compound; space group; case; lab value; functional; remark; result
rock-salt MgS; Fm-3m, No. 225; +2% biaxial strain parallel to (001), zero out-of-plane strain; -; PBEsol; -; "hole mass (harmonic mean over directions) 0.481 m_e; energy relative to the unstrained cell 7.831 meV/atom; mean in-plane stress, positive in tension 3.434 GPa"
wurtzite ZnO; -; (0001) plane strained biaxially by +2%; "unstrained ZnO (P63mc): shear modulus 45.5 GPa (298 K, isotropic average from single-crystal elastic constants), Young's modulus 122 GPa (single crystal), C11 209.7 GPa (single crystal, 300 K), C12 121.1 GPa (single crystal); unstrained ZnO (wurtzite, P63mc): hole mass 0.58 m_e"; PBEsol; -; "hole mass (harmonic mean over directions) 0.400 m_e; shear modulus (Hill average) 40.78 GPa; Young's modulus (Hill average) 111.1 GPa; elastic constant C11 197.7 GPa; elastic constant C12 115.8 GPa"
tetragonal Bi2O2Se; I4/mmm, No. 139; (001) plane strained biaxially by +2.25%; unstrained Bi2O2Se (I4/mmm): hole mass 0.3 m_e (single crystal, transverse, ARPES); PBE; doubtful: the gap is so narrow that the bands may be inverted; hole mass (harmonic mean over directions) 0.506 m_e
zinc-blende Si0.5Ge0.5; -; (001) plane strained biaxially by -0.5%; -; GLLB-SC; -; hole mass (harmonic mean over directions) 0.169 m_e
trigonal ordered In0.5Ga0.5P; P3m1, No. 156; -; -; LDA; -; hole mass (harmonic mean over directions) 0.175 m_e
tetragonal InAl2N3; I-4m2, No. 119; (001) plane strained biaxially by -1.5%; -; GLLB-SC; doubtful; hole mass (harmonic mean over directions) 0.625 m_e
rhombohedral CaCN2; R-3m, No. 166; (0001) plane strained biaxially by +1.6%; -; PBE; -; "hole mass (harmonic mean over directions) 0.884 m_e; energy relative to the unstrained cell 2.432 meV/atom; mean in-plane stress, positive in tension 1.611 GPa"
trigonal ScInGaN3; P3m1, No. 156; -; -; PBE; -; hole mass (harmonic mean over directions) 0.664 m_e
cubic ordered Cs0.75Rb0.25H; Pm-3m, No. 221; -; -; PBE+D4; -; "hole mass (harmonic mean over directions) 0.637 m_e; shear modulus (Hill average) 8.26 GPa; Young's modulus (Hill average) 19.60 GPa; energy of mixing from CsH and RbH in the Fm-3m structure 9.638 meV/atom; Poisson's ratio (Hill average) 0.186; longitudinal speed of sound in a polycrystal 2.538 km/s"
trigonal ordered Ge0.25Si0.75; P3m1, No. 156; uniaxially strained by -1.5% along [0001], zero transverse strain; -; SCAN; -; "hole mass (harmonic mean over directions) 0.219 m_e; energy relative to the unstrained cell 3.311 meV/atom; uniaxial stress, positive in tension -3.381 GPa"
Na2Te; Fm-3m; -2.4% biaxial strain in the (001) plane; -; GLLB-SC; -; hole mass (harmonic mean over directions) 0.822 m_e
zinc-blende CdTe; -; -; hole mass 0.72 m_e; MS2; -; hole mass (harmonic mean over directions) 0.190 m_e
wurtzite AlN; P63mc; +1% biaxial strain in the (0001) plane; -; r²SCAN+rVV10; -; "hole mass (harmonic mean over directions) 0.671 m_e; energy relative to the unstrained cell 3.031 meV/atom; mean in-plane stress, positive in tension 4.754 GPa"
zinc-blende ZnS; F-43m, No. 216; (001) plane strained biaxially by +3%; unstrained ZnS (zincblende, F-43m): hole mass 0.59 m_e (300 K); PBEsol; -; "hole mass (harmonic mean over directions) 0.347 m_e; energy relative to the unstrained cell 9.104 meV/atom; mean in-plane stress, positive in tension 2.550 GPa"
trigonal HfSiC2; P3m1, No. 156; uniaxially strained by +1% along [1-100]; -; rSCAN; -; "hole mass (harmonic mean over directions) 1.344 m_e; energy relative to the unstrained cell 0.884 meV/atom; uniaxial stress, positive in tension 2.231 GPa"
YAlNAs; P3m1; -; -; PW91; -; hole mass (harmonic mean over directions) 0.310 m_e